DFT results

1. (11-20) rhombohedral Cd$_4$ZnO$_5$ surface (space group R3m, no. 160), 3.5 Å thick layer: HSE06 calculated VBM–CBM gap 2.3 eV; vs experiment: Cd0.8Zn0.2O (alloy, Fm-3m): optical gap 2.52 eV (film, Optical gap)
2. tetragonal In$_{12}$GaSn$_3$ (space group P4/mmm, no. 123), neutral indium vacancy (site 3 of 5), simulation box of 32 atoms: mBEEF near-Fermi-level density of states (DOS, window half-width ≈ 0.4 eV) 0.475 states/eV per atom